DFT results

At the DFT-r2SCAN level, W3Ge2 [I4/mmm, #139] shows an E_form of 0.12 eV/atom.
At the r²SCANh level, pyrochlore AgSbO3 shows an E_form of -1.16 eV/atom.
According to r²SCAN+rVV10, In2S [P63/mmc, #194] has an E_form of -0.34 eV/atom.
At the r²SCAN+rVV10 level, Zn3AlSb3 [C2, #5] shows an E_form of -0.07 eV/atom.
According to r²SCAN+U, TaV2O6 [Pc, #7] has an E_form of -2.79 eV/atom.
At the r²SCAN+U level, LiMg8Mn2ScV3O15 [Cm, #8] shows an E_form of -2.74 eV/atom.
At the r²SCAN+rVV10 level, Sc3Se5 [P2, #3] (spin polarisation off) shows an E_form of -1.80 eV/atom.
According to DFT-r2SCAN, Cu4HfO4 [P2/c, #13] has an E_form of -1.52 eV/atom.
According to r²SCAN+U, NiFe2O4 [Cm, #8] has an E_form of -1.55 eV/atom. Experimentally, NiFe2O4 (alloy, Fd-3m) has a formation enthalpy of -1071 kJ/mol (298.15 K, assessed experimental thermochemistry).
At the DFT-HSE06 level, gahnite (ZnAl2O4) shows an E_form of -2.76 eV/atom. Measurements on it find a formation enthalpy of -3.0668 eV/atom (298 K).
At the DFT-r2SCAN level, ordered Sc0.2Ga0.8N [Cmc21, #36] shows an E_form of -0.87 eV/atom.
At the DFT-r2SCAN level, Ag2CuAsO4 [P1, #1] shows an E_form of -0.76 eV/atom.
According to DFT-r2SCAN, Mn2CoSi3 [P3, #143] has an E_form of -0.36 eV/atom.
According to DFT-r2SCAN, CaBeB4O8 [P21, #4] has an E_form of -2.77 eV/atom.
According to DFT-r2SCAN, Ta3Pt4C [R-3, #148] has an E_form of -0.46 eV/atom.
At the r²SCAN+rVV10 level, NaTl2CuSiTe4 [Ima2, #46] shows an E_form of -0.35 eV/atom.
According to r²SCAN+U, FeScRuO5 [C2/m] has an E_form of -2.18 eV/atom.
At the DFT-r2SCAN level, Mn2AlGe2 [C2/m] (no spin) shows an E_form of 0.29 eV/atom.
According to r²SCAN+rVV10, Au4S [Pm, #6] has an E_form of 0.09 eV/atom.
At the DFT-r2SCAN level, Ba3Ir2O9 [P63/mmc] shows an E_form of -1.91 eV/atom.
According to HSE06+D3, CoTa2O7 [C2/m] has an E_form of -2.26 eV/atom.
At the r²SCAN+rVV10 level, Y2PtSe4 [P21/c, #14] shows an E_form of -1.62 eV/atom.
At the HSE06+D3 level, ZnTe [R3m] shows an E_form of -0.53 eV/atom. As measured, ZnTe (F-43m) has a formation enthalpy of -28.1 kcal/mol (298 K).
According to DFT-r2SCAN, ScZrMn2Si2 [P21/c, #14] has an E_form of -0.72 eV/atom.
At the DFT-r2SCAN level, Mn3Ni [P4/mmm, #123] shows an E_form of -0.14 eV/atom.
At the r²SCAN+U level, FeOsO4 [P21212, #18] shows an E_form of -1.43 eV/atom.
At the r²SCAN+rVV10 level, AgAu5Se3 [P-1, #2] shows an E_form of -0.01 eV/atom.
At the r²SCAN+rVV10 level, RhIrS3 [P21/c, #14] shows an E_form of -0.59 eV/atom.
At the DFT-r2SCAN level, Li9La2As5 [P63mc, #186] shows an E_form of -1.06 eV/atom.
According to r²SCAN+rVV10, BiAs [Fm-3m, #225] has an E_form of 0.01 eV/atom.
According to DFT-r2SCAN, CsAuGeS4 [P42/mnm] has an E_form of -0.65 eV/atom.
According to r²SCAN+rVV10, BiMoO3 [P1, #1] has an E_form of -1.73 eV/atom.